{"formula": "Zn2CdS3", "sg": "Cmc2_1, no. 36", "xc": "r²SCAN+rVV10", "calculated lowest direct bandgap [eV]": 2.26}
{"formula": "VMg2BiO6", "sg": "Cmcm, no. 63", "xc": "HSE06", "calculated lowest direct bandgap [eV]": 4.69}
{"formula": "HgTl2SiSe4", "sg": "I-42m, no. 121", "xc": "HSE06", "calculated lowest direct bandgap [eV]": 1.32}
{"formula": "MoCa3O6", "sg": "P2_1/c, no. 14", "xc": "r2SCAN", "calculated lowest direct bandgap [eV]": 3.01, "calculated band gap with SOC [eV]": 2.77}
{"formula": "Sn2Ba3O7", "sg": "I4/mmm, no. 139", "xc": "HSE06", "calculated lowest direct bandgap [eV]": 3.86, "calculated band gap with SOC [eV]": 3.53}
{"formula": "zinc-blende GaP", "xc": "r²SCAN+rVV10", "calculated lowest direct bandgap [eV]": 2.41, "measured": "smallest direct gap = 2.78 eV (E0 end point of the alloy series)"}
{"formula": "AlGaAg2Se4", "sg": "I-4, no. 82", "xc": "r²SCAN+rVV10", "calculated lowest direct bandgap [eV]": 1.30}
{"formula": "K3AgF6", "sg": "P21/c", "xc": "HSE06", "calculated lowest direct bandgap [eV]": 4.00}
{"formula": "Gd4Si2O7Se3", "sg": "I4_1/amd, no. 141", "xc": "HSE06", "calculated lowest direct bandgap [eV]": 3.07}
{"formula": "RbH2I3O9", "sg": "P1", "xc": "r²SCAN+rVV10", "calculated lowest direct bandgap [eV]": 3.89}
{"formula": "MgCs2F4", "sg": "I4/mmm, no. 139", "xc": "HSE06", "calculated lowest direct bandgap [eV]": 8.76}
{"formula": "FeAsSe", "sg": "P2_1/c, no. 14", "xc": "HSE06", "calculated lowest direct bandgap [eV]": 1.30, "calculated band gap with SOC [eV]": 1.14, "measured": "band gap = 0.6 eV (Arrhenius slope of resistivity)"}